Calculated properties

According to HSE06+D3(BJ), BSe (boron monoselenide) (space group #164) has a calculated bandgap of 2.67 eV. At the HISS level, Sn2Se (space group #194) shows a calculated bandgap of 0.00 eV. At the WC level, TlBiTe2 (space group R3m) shows a calculated bandgap of 0.53 eV. According to DFT-PBEsol, Al2Ru (space group #123) has a calculated bandgap of 0.00 eV. Experiment gives Al2Ru (Fddd) a band gap of 0.3 eV (polycrystal, 95% dense, Arrhenius fit of resistivity above 500 K). At the HSEsol level, Ca2SbN3 (space group #15) shows a calculated bandgap of 2.54 eV. According to HSE12s, HfSnSe2Te2 (space group #164) (-2.4% uniaxial strain along [0001]) has a calculated bandgap of 0.00 eV. At the DD-RSH-CAM level, NiO2 (nickel dioxide) (space group #166) shows a calculated bandgap of 3.22 eV. At the HSE03 level, ordered Ni4Sn0.5Ge0.5 (space group #12) shows a calculated bandgap of 0.00 eV. According to HISS+SOC, double perovskite Ba2YSbO6 has a calculated bandgap of 7.09 eV. At the DFT (LDA) level, TiSn3Se8 (space group #10) (+1.2% uniaxial strain along [100]) shows a calculated bandgap of 0.00 eV. According to hybrid DFT (HSE06), SrO3 (space group #41) has a calculated bandgap of 4.48 eV. According to hybrid DFT (HSE06), ordered Ga0.75Al0.25P0.25Sb0.75 (space group #8) (+2% biaxial strain in the (010) plane) has a calculated bandgap of 0.54 eV. At the hybrid DFT (HSE06) level, PtAg4Sn (space group #12) shows a calculated bandgap of 0.00 eV. At the DFT-PBEsol level, ordered Sc0.25Ga0.25Al0.5N (space group #156) (+0.5% uniaxial strain along [0001]) shows a calculated bandgap of 2.89 eV. According to HSE12s, Ti4SnN2O (space group #187) has a calculated bandgap of 0.00 eV. At the DFT (r2SCAN) level, WCu2 (space group #139) shows a calculated bandgap of 0.00 eV. According to HSEsol, LiGaO2 (lithium gallate) (space group #122) has a calculated bandgap of 4.91 eV. Experiment gives LiGaO2 (Pna21) a band gap of 5.2 eV. According to DFT-PBEsol, Sc4YN5 (space group I4/m) has a calculated bandgap of 0.00 eV. At the QSGW level, LiScAuAl (space group F-43m) shows a calculated bandgap of 0.73 eV. According to DFT (LDA), MoCl6 (space group P-31m) has a calculated bandgap of 0.66 eV. According to DFT (r2SCAN), GeSi5 (space group #119) has a calculated bandgap of 0.74 eV. At the hybrid DFT (HSE06) level, RbAuSe2 (space group #127) shows a calculated bandgap of 1.82 eV. At the DFT-PBEsol level, Ir4RhAl5 (space group #83) shows a calculated bandgap of 0.00 eV. According to hybrid DFT (HSE06), Pb2CdSnTe4 (space group #160) (+1% uniaxial strain along [0001]) has a calculated bandgap of 0.55 eV.